GGA-PBEsol run on Ba₃GeO (Cmcm) finished: calculated Eg = 0.0 eV; vs measured: Ba3GeO (orthorhombic inverse perovskite, Pnma): band gap 0.58 eV (ceramic, 300 K, diffuse reflectance)
GGA-PBEsol run on Sm₄RhSn₄ (C2/m) finished: volume = 26 Å³/atom
r²SCAN+U run on WTeO₆ (R3̄) finished: incompressibility = 83 GPa
G0W0 with spin-orbit coupling run on In₂GaN₃ (Cm) finished: calculated Eg = 1.2 eV